First-principles data

SrFeSbO5 [C2/c, No. 15] by derived from displacements and Berry phases for the dielectric response (r2SCAN) → ω_min of the polar optical modes 68 1/cm
La4Ga3Ge [Pmm2] by DFT-r2SCAN → bulk modulus B0 53 GPa
Fe5Ni [Cmmm, No. 65], (010)-oriented surface by DFT-r2SCAN → E_surf 2.36 J/m2
ZnSnF4 [P-1, No. 2] by strained cells' stresses (r2SCAN+rVV10) → longitudinal elastic constant supplied to AMSET 87 GPa
HfTa3C4 [Pm-3m, No. 221] by Ziman's formula (on r2SCAN's electron-phonon coupling, with PBEsol's spin-orbit correction) → temperature coefficient of the phonon-limited resistivity at 300 K (r2SCAN, with any spin-orbit correction) 0.394 % per K
AgScO2 [P63/mmc] by DFT-r2SCAN → a-axis lattice thermal conductivity at 300 K (r2SCAN, phonon BTE) 20.81 W/mK, κL along b at 300 K (r2SCAN, phonon BTE) 20.81 W/mK, κL along c at 300 K (r2SCAN-BTE) 34.96 W/mK, κ-weighted median phonon MFP (r2SCAN, BTE, 300 K) 59.2 nm, directionally averaged lattice thermal conductivity κl at 300 K for a monoisotopic composition (Peierls–Boltzmann equation, r2SCAN) 25.67 W/mK, four-phonon (4ph) share of scattering among the phonons responsible for heat transport at 300 K from the Peierls–Boltzmann equation in r2SCAN 12.7 %
TiSnO4 [I41md], gap: G0W0 by G₀W₀@r2SCAN → calculated minimum direct G0W0 band gap without excitonic effects 3.69 eV
Ho4PS3 [I4/mmm, No. 139] by DFT-r2SCAN → bulk modulus B0 103 GPa
hafnium tritelluride [P2_1/m, No. 11] by r2SCAN+rVV10 → elastic shear modulus 20 GPa, Young's modulus 50 GPa
YTeSe [C2/m, No. 12] by r2SCAN+rVV10 → bulk modulus B0 43 GPa
defect chalcopyrite CdAl2Se4 [I-4] by DD-r2SCANH with spin-orbit coupling → calculated E_gap 3.54 eV; vs measured: band gap 3.07 eV (single crystal, 85 K, transmittance and reflectance)
Mg2Ge3O8 [P4332] by DFT-r2SCAN → calculated E_gap 4.23 eV
orthorhombic copper zinc silicon selenide by DFT-HSE06 → volume 21.5 A^3/atom
Sb2Te2S [R-3m, No. 166], temperature: 600, bands: hse06, doping: 19 by Boltzmann transport in two models of scattering (r2SCAN's bands fitted to HSE06's, with spin-orbit coupling) → two-signed thermopower at 600 K -4 μV/K
copper(I) tetrathiophosphate [Pmn2_1, No. 31] by DFT-PBEsol → lowest eigenvalue of the piezoelectric strain tensor d_3jk (field along polar axis 3) -0.9 pC/N, max. thickness-shear k² 0.2 %, maximum effective transverse piezoelectric coefficient e31,f 0.16 C m⁻², maximum energy harvesting figure of merit e31,f²/ε 0.2 GPa
GeSbSe [C2/m, No. 12], (100)-oriented surface by r2SCAN+rVV10 → E_surf 0.19 J/m2
ZnAl2Se2S2 [C2] by r2SCAN+rVV10 → total magnetic moment per atom 0.00 μB per atom
Ti3GeN [Cmcm, No. 63] by linear response in r2SCAN → electron-phonon coupling strength 0.33
Cs2Bi2ZnS5 [Pnma] by DD-RSH-CAM with spin-orbit coupling → calculated DD-RSH-CAM direct–fundamental gap difference Eg,dir − Eg 0.09 eV
Mg2GaSbN4 [Pc, No. 7] by r2SCAN, of the electrons alone, at long wavelengths → birefringence δ 0.064, index of refraction (n) 2.254
Cu2InS3 [Cc, No. 9] by DFT-r2SCAN → bulk modulus B0 78 GPa
CaGe2O5 [P-1] by Boltzmann equation in r2SCAN → fraction of the phonon thermal conductivity carried by interband tunneling at 300 K (r2SCAN BTE) 6.93 %, r2SCAN Boltzmann-transport lattice thermal conductivity anisotropy (highest/lowest direction) at 300 K 1.41, smallest principal value of the lattice thermal conductivity tensor at 300 K from the Boltzmann transport equation with r²SCAN 6.39 W/mK, mean phonon Γ/ω at 300 K (r2SCAN BTE) 1.69 %, mean κ_lat at T = 300 K obtained by solving the phonon Boltzmann equation with r2SCAN force constants 7.56 W/mK, direction-averaged κL (r2SCAN, 300 K, 20 nm grains) 3.63 W/mK
MgZn2P2 [P-3m1, No. 164] by r2SCAN+rVV10 → crystal density 4.21 g/cm3, energy above the convex hull of competing phases -36 meV per atom, atomisation energy per atom 2.94 eV/atom
Sr4ZrN4 [P-1] by strained cells' stresses (r2SCAN+rVV10) → longitudinal elastic constant supplied to AMSET 119 GPa
SrCa2V2O8 [R-3] by r2SCAN+U → elastic shear modulus 43 GPa, Young's modulus 112 GPa
M-dysprosium orthotantalate by DFT-HSE06 (remark: 4f levels left out) → calculated Eg (direct) 5.91 eV, calculated Eg (with SOC) 5.69 eV
In2AlN3 [Cmc21] by DFT-r2SCAN → crystal density 6.08 g/cm3, energy above the convex hull of competing phases 12 meV per atom, atomisation energy per atom 4.39 eV/atom
KNd(CO3)2 [Pmn2_1, No. 31] by PBE0 → crystal density 3.68 g/cm3, energy above the convex hull of competing phases -17 meV per atom
Cu6MnTaTe8 [F-43m, No. 216] by DFT-r2SCAN → ΔHf -0.25 eV/atom
Mg2Si3O8 [C2/m] by r2SCAN+rVV10 → ΔHf -3.00 eV/atom
α-calcium zinc phosphate by Boltzmann equation in r2SCAN → fraction of the phonon thermal conductivity carried by interband tunneling at 300 K (r2SCAN BTE) 17.24 %, r2SCAN Boltzmann-transport lattice thermal conductivity anisotropy (highest/lowest direction) at 300 K 1.45, smallest principal value of the lattice thermal conductivity tensor at 300 K from the Boltzmann transport equation with r²SCAN 1.76 W/mK, mean phonon Γ/ω at 300 K (r2SCAN BTE) 3.52 %, mean κ_lat at T = 300 K obtained by solving the phonon Boltzmann equation with r2SCAN force constants 2.15 W/mK, direction-averaged κL (r2SCAN, 300 K, 20 nm grains) 1.16 W/mK
Al2SeO6 [P4_2/mnm, No. 136], (210)-oriented surface by DFT-r2SCAN (remark: may be polar) → E_surf 1.51 J/m2